First-principles data

At the PET-MAD-S 1.6 (machine-learned potential) level, LaAl2Si2 [#164] (+3% equibiaxial strain in (0001)) (remark: without LO-TO splitting) shows an ω_max(Γ) of 326 cm^-1. According to GFN1-xTB (tight binding), SnPtMo2S8 [#187] (remark: doubtful: it relaxed to a cell whose proportions differ from the given one's by over 8%) has a cell volume per atom of 17.2 Å³ per atom. According to PBEsol, RbNa2CuSe2 [#107] has an E_f of -0.80 eV/atom. According to PBEsol, L12 Fe3Pt (-3% equibiaxial strain in (111)) (remark: without LO-TO splitting) has an ω_max(Γ) of 316 cm^-1. Experiment gives unstrained SnO2 (rutile, P42/mnm) a band gap of 3.8 eV (powder, UV-vis-NIR diffuse reflectance). At the HSE06 level, tetragonal rutile tin dioxide (+2.4% uniaxial strain parallel to [100]) shows a theoretical direct gap Eg,dir of 2.822 eV. At the DD-RSH-CAM level, NbPO5 [P4/nmm] (-0.8% biaxial strain in the (100) plane) shows a theoretical bandgap energy of 6.77 eV. According to r²SCAN+rVV10, CaAuB [#187] (at the lattice parameters of CaIrB) (remark: doubtful) has a Fermi-surface average of vF of 6.012 10⁵ m/s. According to HSE06, CdIn4P4Se [#160] has a cell volume per atom of 26.3 Å³ per atom. According to HSE06, Na2GeBr2Cl2 [#65] has a theoretical bandgap energy of 3.67 eV. At the PBEsol level, ZrTa2Rh9 [#164] (-2% uniaxial strain parallel to [11-20]) shows a theoretical bandgap energy of 0.00 eV. According to r²SCAN, gallium (Ga) [#166] (at 3 GPa) has a lowest zone-centre optic mode frequency (negative when imaginary) of 43.10 cm^-1. At the vdW-DF3-opt2 level, Cs2PbF6 [P-3m1] (at 1.5 GPa) shows a cell volume per atom of 18.6 Å³ per atom. According to r²SCAN, Pd4GeSi [P4/mmm] has a cell volume per atom of 15.9 Å³ per atom. According to HISS, CdIr2Sn2 [#164] (biaxially strained by +3% in the (0001) plane, cell otherwise fixed) has a theoretical bandgap energy of 0.00 eV. According to r²SCAN, palladium diphosphide (PdP2) [#15] has a theoretical direct gap Eg,dir of 0.922 eV. According to HSE06, BeAg2PbS4 [#82] has a theoretical direct gap Eg,dir of 1.060 eV. At the PBEsol level, La2YO3 [#12] shows an a-axis length of 6.039 Å, a lattice constant b of 3.487 Å, a c-axis length of 8.805 Å, a ρ of 7.428 g/cm³, a mean nearest-neighbor separation of 2.426 Å and a mean nearest-neighbour (NN) distance of yttrium for a coordination number of 6 of 2.342 Å. At the PBEsol level, Ta3Mo5 [#115] shows an E_f of -0.11 eV/atom. According to PBEsol, CsCdSbCl6 [#149] has a bulk modulus B of 14 GPa. At the HISS level, Ge13C [I-4m2] (+2% biaxial strain in the (001) plane) (remark: doubtful) shows a theoretical direct gap Eg,dir of 0.381 eV. At the PET-OMat-S (machine-learned potential) level, Mg3Sc3Pt2 [P-62m] (remark: without LO-TO splitting) shows an ω_max(Γ) of 288 cm^-1. At the Stillinger-Weber (force field) level, CdZn4S3Te2 [R3m] (at 4 GPa) shows a lowest zone-centre optic mode frequency (negative when imaginary) of 43.84 cm^-1. At the MACE-MPA-0 (machine-learned potential) level, TiMo2Si2C5 [#156] (remark: without LO-TO splitting) shows an ω_max(Γ) of 705 cm^-1. At the PBEsol level, LaBiO2Te [#107] (at the lattice parameters of LaYO2Te) shows a mean nearest-neighbor separation of 2.542 Å and a mean bond length between the Bi site and its 4 nearest neighbours of 2.312 Å.